We ran r²SCAN on barium orthostannate (Ba2SnO4) (Ama2) and found that its E_f is -2.5 eV atom⁻¹.
When the (10-10) surface plane of N3YZr2 (P-3m1) (film 14.2 angstroms in thickness) is calculated with HSE, the theoretical VBM–CBM gap is 0.0 eV.
When the (110) surface of CaYS2 (P4/mmm) (5.5 Å film) is calculated with r²SCAN, the average nearest-neighbor distance is 2.756 Å, the film thickness measured between the outermost atomic centers is 3.043 Å and the shortest interatomic distance is 2.716 Å.
We ran SOGGA on Al2MnRe3 (Amm2) and found that its cell volume per atom is 13 Å^3/atom.
When a neutral N_i center in ordered Hf1.5Zr0.5N (P-3m1) (relative to the pure elements, supercell of 36 atoms) is calculated with GGA-PBEsol, the E_form is -3.8 eV.
When Ag substituting for Cu in Zr2CuP (Amm2) (1 in 7) is calculated with r²SCAN, the substitutional energy is 1.1 eV.
We ran SevenNet-l3i5 (machine-learned potential) on CrInO8ScW (P3m1) (remark: doubtful: the cell and its end members may not have kept one structure) and found that its mixing energy relative to ScInW2O8 and ScInCr2O8 in the P-3m1 structure is -8.323 meV/atom.
We ran GGA-PBEsol on an Al_Ge center (site 1 of 6) in ordered Ge0.75Si0.25 (R3m) (1 of 24 replaced) and found that its substitutional energy is 0.4 eV.
We ran HSE on the (11-20) surface plane of Co4IrPt (P-3m1) (film 7.8 angstroms in thickness) and found that its workfunction is 4.5 eV.
We ran vdW-DF3-opt1 on the (101) surface of CaLa2Cu2O6 (I4/mmm) (11.1 Å film) and found that its average DOS within approximately ±0.2 eV of the Fermi level is 0.301 states/eV per atom.
When a (001) film of CoNi2 (roughly 12 Å in thickness, a {111} face of the cubic parent, outermost nickel substituted with copper) is calculated with GGA-PBEsol, the average nearest-neighbor distance is 2.409 Å, the thickness excluding van der Waals radii is 10.14 Å and the nearest-neighbor distance between a substituted site and the rest of the film is 2.444 Å.
When Y6PSb5 (C2/m) is calculated with HSE, the average DOS within approximately ±0.4 eV of the Fermi level is 0.103 states/eV per atom.
When a neutral W-on-Nb antisite (next to 4 Nb and 4 W) in Nb3W4 (R-3m) (28-atom cell, W-rich) is calculated with PET-OMAD-S (machine-learned potential), the E_form is -0.1 eV.
We ran WC on the (11-20) surface of HfNiGe (P63mc) (8.1 Å film) and found that its average DOS within approximately ±0.2 eV of the Fermi level is 0.648 states/eV per atom.
We ran MACE-MPA-0 (machine-learned potential) on Bi2GaTa3Zr3 (P-62m) and found that its B_0 is 114 GPa.
When ordered K0.25Rb0.75Cl2F (I4/mmm) is calculated with rSCAN (remark: doubtful: it includes the strain energy of another functional's geometry), the E_f is -1.5 eV atom⁻¹.
When an Ag_Au center (6-fold site) in Au5Ba2Pt5 (Pmmm) (1 of 10 replaced) is calculated with HSE (remark: doubtful: it includes the strain energy of another functional's geometry), the substitutional energy is 0.2 eV.
We ran MACE-MPA-0 (machine-learned potential) on Ba2PI (R-3m) (remark: without LO-TO splitting) and found that its top zone-centre optical mode is 180 cm^-1.
We ran DFT-LDA on a (110) film of ScPtSn (about 9 Å thick, with Au for the outermost Pt) and found that its average DOS within approximately ±0.2 eV of the Fermi level is 0.891 states/eV per atom.
We ran SevenNet-l3i5 (machine-learned potential) on Pb4Se2SnTe3 (C2/m) and found that its cell volume per atom is 33 Å^3/atom.
When Sr2CuS2O (Immm) is calculated with MACE-MPA-0 (machine-learned potential), the B_0 is 61 GPa.
When the (311) surface plane of α-chromium (film 6.4 angstroms in thickness) is calculated with GGA-PBEsol, the theoretical VBM–CBM gap is 0.0 eV. In experiments on bulk Cr (Im-3m), the band gap is 0 eV (a metal, no gap).
We ran HSE on BGa5N6 (P-62m) and found that its harmonic average of the effective mass of holes over crystal directions is 1.728 m₀.
We ran GAM on a Pb_Ge center (site 2 of 4) in CuGe4La2Ni (C2) (1 of 16 replaced) (remark: doubtful: it includes the strain energy of another functional's geometry) and found that its substitutional energy is 1.2 eV.